| Compound | Space group | System | Theory | Remark | Result | experiment |
|---|---|---|---|---|---|---|
| rhombohedral CsBrF2 | #166 | under biaxial strain of +1.5% in the (0001) plane | GGA-PBEsol | - | strain energy E_s 0.786 meV per atom; average in-plane stress (σ_xx + σ_yy)/2 (tensile > 0) 0.351 GPa | - |
| trigonal Pd2In3 | #164 | under biaxial strain of -2.4% in the (0001) plane | TM | - | computed energy gap 0.00 eV | - |
| tetragonal GaAl4N2P3 | #119 | - | r²SCAN+SOC | - | formation enthalpy -0.77 eV atom⁻¹ | - |
| β-rubidium silanide | - | - | LDA | - | θ_D^el 252.0 K | - |
| tetragonal cadmium sulfide | #136 | uniaxially strained by -2.4% along [110] | r²SCAN | - | a-axis lattice constant 7.066 Å; c 4.236 Å; ρ 4.540 g/cc; avg. NN distance r_NN 2.511 Å; minimum first-shell coordination distance d_min of S 2.506 Å; maximum first-shell bond length around sulfur 2.580 Å | unstrained CdS (P63mc): density 4.82 g/cm³ (300 K) |
| trigonal Sn3GeS2Se6 | #156 | uniaxially strained by -1.2% along [1-100] | r²SCAN+D3(BJ) | - | c 24.61 Å; ρ 5.466 g/cc; avg. NN distance r_NN 2.614 Å; minimum first-shell coordination distance d_min of Sn 2.576 Å; maximum first-shell bond length around tin 2.686 Å; average lateral strain 0.318 % | - |
| monoclinic CsTl2InBr4 | #10 | - | GGA-PBEsol | doubtful | effective mass of electrons 0.36 m_0 | - |
| tetragonal YInGa2N4 | #82 | - | r²SCAN | - | harmonic mean of the directional hole effective masses 1.289 m_0 | - |
| Zn2BiSbO6 | R-3 | - | GGA-PBEsol | - | harmonic mean of the directional hole effective masses 1.297 m_0; G_Hill 52.70 GPa; E_VRH 140.4 GPa; elastic constant C11 251.4 GPa; elastic constant C12 119.6 GPa | - |
| tetragonal IrSn2 | #136 | - | HSE12 | - | average volume per atom 24.4 Å^3/atom | IrSn2 (Fm-3m): volume 21.22 Å³/atom (diffraction) |
| trigonal HgGaI | #156 | - | HSE | - | computed energy gap 0.35 eV | - |
| monoclinic Sn3Ge3SiC | #6 | - | GGA-PBEsol | doubtful: this method may have relaxed the cell to another structure than the given one | ρ 5.451 g/cc; avg. NN distance r_NN 2.290 Å; a-axis lattice constant 7.238 Å; cell parameter along the b axis 3.957 Å; c 7.368 Å; β angle of the conventional unit cell 117.6 deg | - |
| SbAlO2S | P4mm | - | HISS | - | lowest Γ-point phonon frequency excluding acoustic modes (imaginary reported as negative) -100.6 cm⁻¹ | - |
| trigonal GaAl2PSb2 | #156 | - | PET-OMAD-S (machine-learned potential) | - | average volume per atom 25.8 Å^3/atom | - |
| tetragonal ThSiSe | #139 | +3% shear, axes [110] and [001] | HSE | - | lowest Γ-point phonon frequency excluding acoustic modes (imaginary reported as negative) -243.3 cm⁻¹ | - |
| trigonal Sc3GeTe2 | #164 | - | GGA-PBEsol | - | lowest Γ-point phonon frequency excluding acoustic modes (imaginary reported as negative) 93.25 cm⁻¹; phonon-limited in-plane resistivity ρ_ab at 300 K 30.63 micro-ohm cm; c-axis electron-phonon resistivity at 300 K 28.59 micro-ohm cm; electron-phonon coupling strength λ 0.282; electron MFP at 300 K 7.061 nm | - |
| TaAs2 | P6222 | - | HSE | - | computed energy gap 0.00 eV | - |
| YNi6P4 | P-6m2 | - | r²SCAN | - | electron-phonon resistivity at 300 K 34.2 micro-ohm cm | - |
| orthorhombic MoMnIrGe | #44 | - | r²SCAN+rVV10 | doubtful | computed energy gap 0.00 eV | - |
| orthorhombic HfSiGe2O8 | #47 | - | GGA-PBEsol | - | average volume per atom 9.9 Å^3/atom | - |
| L21 FeCo2Ga | - | under biaxial strain of +2.4% in the (001) plane | rSCAN | - | near-Fermi-level density of states (DOS, window half-width ≈ 0.2 eV) 0.454 states/eV per atom; ⟨v_F⟩ 4.449 10⁵ m/s; spin polarization ratio near the Fermi energy -18.98 %; largest local magnetic moment (spin contribution) 2.936 μ_B | - |
| tetragonal Co2TiSi2 | #139 | - | GGA-PBEsol | - | elastic constant C33 361.3 GPa; elastic constant C44 89.54 GPa; Poisson's ratio (Voigt–Reuss–Hill average) 0.286; aggregate compressional wave velocity V_P 7.431 km s⁻¹; polycrystalline transverse sound velocity 4.069 km s⁻¹; θ_D^el 582.6 K | - |
| rhombohedral Sr3As2O8 | #166 | - | r²SCAN+D3(BJ)-ATM | - | ω_max(Γ) of the simulation cell 879.1 cm⁻¹ | - |
| Nb2N | R-3m | - | GGA-PBEsol | - | formation enthalpy -0.87 eV atom⁻¹ | Nb2N (hexagonal, P63/mmc): formation enthalpy -61.1 kcal/mol, or -0.883 eV/atom |